First-principles data

In experiments on ZrH (P42/mmc) at ambient pressure, the volume is 13.01 Å³/atom (diffraction). Within r2SCAN meta-GGA, γ-ZrH in P42/mmc (at 12 GPa) is found to have a volume of 12.0 Å³ per atom.

Within PET-OMAD-S (machine-learned potential), YCu4Al8 in I4/mmm (uniaxial [110] strain of -3%) is found to have a volume of 14.7 Å³ per atom.

Within SevenNet-l3i5 (machine-learned potential), InNaO in P-42m is found to have a volume of 22.9 Å³ per atom.

CaScNH2 in P-6m2 was studied in rev-vdW-DF2, where its volume equals 18.5 Å³ per atom.